Computed values

fluorite-type MgF2 in Fm-3m by PET-OMat-S (machine-learned potential) -> volume 10 A^3/atom; vs experimental value: MgF2 (P42/mnm): volume 10.87 Å³/atom (diffraction)
2H-YCuO2 by PBE -> CBM effective mass 0.73 m_0
CuCo in P-3m1 by PET-OMat-S (machine-learned potential) -> ΔE_f 0.1 eV atom⁻¹
ZrSnSSe3 in P3m1 by r2SCAN+rVV10 -> volume 25 A^3/atom
Ga4PBi2Sb in I-42m, +4.5% uniaxial strain along [001] by PBEsol -> volume 28 A^3/atom
Cr2WAlN4 in P3m1 by MACE-MPA-0 (machine-learned potential) -> bulk modulus B 255 GPa
HfSi4C3Ge2 in I-4m2 by PBEsol -> lattice parameter a 3.386 Å, lattice constant c 26.01 Å, density ρ 5.257 g/cm3, average nearest-neighbor distance 2.036 Å, smallest first-neighbour distance of silicon 1.903 Å, longest Si–X distance (X = first-shell neighbor) 1.964 Å
cubic CdF2, -1.5% uniaxial strain along [110] by r2SCAN (remark: doubtful) -> hole effective mass (harmonic mean over directions) 2.710 m_0
InGa3O6 in R-3, R-3 order with 50% unlike pairs by HSE06@PBE -> calculated E_g 3.7 eV; vs experimental value: (In0.25Ga0.75)2O3 (alloy): band gap 4.55 eV (PLD film)
SnO in Pmn21, +2% uniaxial strain along [001], other dimensions held by PBE+D3(BJ) -> hole effective mass (harmonic mean over directions) 0.866 m_0
BaCaZr2O6 in Amm2 by PBEsol (remark: doubtful) -> hole effective mass (harmonic mean over directions) 1.827 m_0
Nb2O5 in I4/mmm by TPSS -> calculated E_g 1.2 eV; vs experimental value: Nb2O5 (amorphous): band gap 3.4 eV
Fe3Co4Ni5 in Pmmm by r2SCAN -> net magnetic moment μ 1.6 Bohr magnetons per atom
Cd3ZnS4 in P-43m by PBE -> volume 24 A^3/atom
Mg3CdZn4O8 in Pm by PBE -> smallest first-neighbour distance of oxygen 1.956 Å, longest O–X distance (X = first-shell neighbor) 2.221 Å
LiPd2Sb in Fm-3m by PBE -> density ρ 8.782 g/cm3, average nearest-neighbor distance 2.758 Å, lattice parameter a 6.369 Å, mean Sb-site bond distance (CN = 8) 2.758 Å
Ru2Cu in Fm-3m by PBE -> lowest Γ-point phonon frequency excluding acoustic modes (imaginary reported as negative) 101.7 cm⁻¹
YAlPb in Cmcm by TPSS -> calculated E_g 0.0 eV
WCu in P4/mmm, -2% biaxial strain in the (001) plane by r2SCAN -> average DOS within approximately ±0.2 eV of the Fermi level 0.671 states/eV per atom, mean carrier speed at the Fermi energy 5.568 10⁵ m/s
Li2VNbO6 in R-3 by PBE -> density ρ 4.173 g/cm3, average nearest-neighbor distance 1.924 Å, lattice parameter a 5.139 Å, lattice constant c 13.24 Å, mean V-site bond distance (CN = 6) 1.887 Å
TiMoN2 in P6_3/mmc by PBEsol -> bulk modulus B 332 GPa
WMoSe4, sheet by PBE -> calculated min. direct gap 1.466 eV
monoclinic TiO in C2/m, -2% biaxial strain in the (001) plane by PET-MAD-S 1.6 (machine-learned potential) -> volume 10 A^3/atom; vs experimental value: unstrained TiO (C2/m): volume 10.80 Å³/atom (diffraction)
WC in P6_3mc by PBEsol -> average DOS within approximately ±0.2 eV of the Fermi level 0.233 states/eV per atom, mean carrier speed at the Fermi energy 3.438 10⁵ m/s